crystal  symmetry  experimental value  method  calculated band-gap energy [eV]
Ti2VPt9  P4/mmm  -  DFT-r2SCAN  0.0
CaLaN  P3m1  -  DFT-HSE06  0.0
Cs2Ga2O(BO3)2  P2_1/c  -  DFT-HSE06  5.7
LiBeAs  P4/nmm  -  DFT-HSE06  1.6
Nb2Se3  C2/m  Nb2Se3 (P21/m): band gap 0 eV (a metal, no gap)  DFT-HSE06  0.0
K3OsH7  Fmm2  -  DFT-r2SCAN  3.2
Co3Mn3Sn2O16  Cm  -  DFT-HSE06  2.7
Cu2ZnSnTe2Se2  C2  -  DFT-HSE06  0.6
NaBaIF2  P4mm  -  DFT-HSE06  5.5
CaMgBr4  C2/m  -  DFT-HSE06  5.3
MgPd8Cu2  C2/m  -  DFT-r2SCAN  0.0
NaSrP  P-62m  -  DFT-HSE06  2.0